First-principles data

HSEsol predicts that ScAlO₃ [R3c] (+3% biaxial strain parallel to (0001)) has a calculated smallest direct gap of 6.303 eV.

EAM (force field) predicts that Cu2Al3 [P-3m1] (+0.8% biaxial strain in the (0001) plane) has a volume of 16.1 Å³ per atom.

PBE predicts that beta-Si₃N₄ (under uniaxial strain of -1% in the [11̄00] direction) has a mean electron mass of 0.50 electron masses. Experiment gives Si3N4 (amorphous) an electron mass of 0.5 m_e (film, approximate value).

PBE predicts that GeSi3 [P-4m2] (+3% biaxial strain in the (100) plane, other dimensions held) has a lowest optical phonon at the zone centre (negative if imaginary) of 131.4 cm⁻¹.

GFN1-xTB (tight binding) gives wurtzite AlAs [P6₃mc] (+1.5% biaxial strain parallel to (0001)) a volume of 22.2 Å³ per atom. Measurements on unstrained AlAs (F-43m) find a volume of 22.67 Å³/atom (diffraction).

r²SCAN predicts that MoWO₅ [I4mm] has a density of states within about 0.2 eV of the Fermi level of 0.389 states/eV per atom.

BLYP gives Sr₂RuSnO₆ [I4/m] ((100) in-plane biaxial strain of +1%, no out-of-plane cell relaxation) (remark: not the ground state) a density of states within about 0.2 eV of the Fermi level of 0.421 states/eV per atom, a spin polarisation near the Fermi level of -99.19 % and a largest spin moment on one atom of 1.365 μB.

PBEsol predicts that PbSi₅C₃Ge₃ [P3m1] has an energy of formation of 0.48 eV per atom.

r²SCAN predicts that LaScB₂O₆ [R3̄] (uniaxially strained by +1.5% along [112̄0], zero transverse strain) (remark: doubtful) has a mean electron mass of 5.39 electron masses.

MACE-MPA-0 (machine-learned potential) gives CsCl-type InSb a volume of 27.3 Å³ per atom. Measurements on InSb (F-43m) find a volume of 33.98 Å³/atom (diffraction).

PBE gives a nanosheet of TiSnS₄ an electron affinity of 6.31 eV.

PBE+D3(BJ) predicts that HfZrS₂TeSe [Pm] has a calculated band gap of 0.00 eV.

PBEsol gives Ag₃Sb [Pmm2] (+0.5% biaxial strain parallel to (001)) a longest distance from Sb to its first shell of neighbours of 3.169 Å and a strain normal to the (001) plane of -0.621 %.

PBE predicts that VB₂ [P6₃/mmc] has a density of states within about 0.4 eV of the Fermi level of 0.231 states/eV per atom.

PBE gives NbGa₃ [I4/mmm] (at 10 GPa) a lowest optical phonon at the zone centre (negative if imaginary) of 85.07 cm⁻¹.

PBE gives KNaGe₇ [P3m1] a density of 4.692 g/cm³, a mean distance to the nearest neighbour of 2.814 Å, a lattice constant a of 6.284 Å, a lattice constant c of 5.905 Å and a mean distance from the Ge site to its first shell of neighbours of 2.997 Å.

PET-OMat-S+D3(BJ) (machine-learned potential) gives BaSrTi2O6 [R3m] (+2% biaxial strain in the (0001) plane, other dimensions held) an energy relative to the unstrained cell of 10.08 meV/atom and a mean in-plane stress, positive in tension of 6.009 GPa.

r²SCAN+D3(BJ) gives SbBP₂ [P3m1] (same cell size and shape as AlBP₂) a calculated band gap of 0.00 eV.

PET-OMat-S (machine-learned potential) predicts that Sc3Y2N5 [R-3m] has a lowest optical phonon at the zone centre (negative if imaginary) of 96.04 cm⁻¹.

PBE predicts that a nanosheet of SnPtSe₄ has a calculated smallest direct gap of 1.324 eV.

RPBE predicts that CsBa₂PI₂ [P6̄m2] (same cell size and shape as CsBa₂PBr₂) has a mean electron mass of 0.46 electron masses.

HSEsol predicts that Ba2YTaO6 [P4/mmm] (on the lattice of Ba2YBiO6) has a calculated smallest direct gap of 4.285 eV. Experiment gives unstrained Ba2YTaO6 (Fm-3m) a band gap of 4.6 eV (powder, diffuse reflectance).

PBEsol predicts that Y₂GeMoS₈ [I4̄m2] has a volume of 24.2 Å³ per atom.

PBEsol gives Cd₂Zn₆S₅Se₃ [P3m1] (+1.5% biaxial strain parallel to (112̄0)) a calculated smallest direct gap of 0.585 eV.

RPBE predicts that Sr₂TiNbO₆ [P4/mmm] (remark: doubtful: it includes the strain energy of another functional's geometry) has an energy of formation of -2.83 eV per atom.

r²SCAN gives Ni3Si [Fm-3m] a density of states within about 0.2 eV of the Fermi level of 0.636 states/eV per atom and a mean Fermi velocity of 4.771 10⁵ m/s.

PBE predicts that LaAgO₃ [P6₃cm] has an energy of formation of -1.77 eV per atom.

r²SCAN predicts that GeAs2S2Te2 [Cm] has a density of 4.584 g/cm³, a mean distance to the nearest neighbour of 2.407 Å, a lattice constant a of 13.68 Å, a lattice constant b of 5.562 Å, a lattice constant c of 11.59 Å and a β of the conventional cell of 117.1 °.

PBEsol gives TiVO₄ [P2₁/c] ((001) in-plane biaxial strain of -1.5%, no out-of-plane cell relaxation) a density of states within about 0.4 eV of the Fermi level of 0.441 states/eV per atom, a spin polarisation near the Fermi level of 74.64 %, a largest spin moment on one atom of 0.898 μB, an energy relative to the unstrained cell of 8.204 meV/atom and a mean in-plane stress, positive in tension of -8.531 GPa.

optB88-vdW predicts that TaNbCN [Cm] has a density of states within about 0.2 eV of the Fermi level of 0.520 states/eV per atom and a mean Fermi velocity of 3.350 10⁵ m/s.

revPBE predicts that TiMn₂ Laves phase has a density of states within about 0.4 eV of the Fermi level of 1.277 states/eV per atom.

PBEsol predicts that In₄GaAlAs₆ [P3m1] (+0.8% biaxial strain parallel to (0001)) has a calculated band gap of 0.00 eV.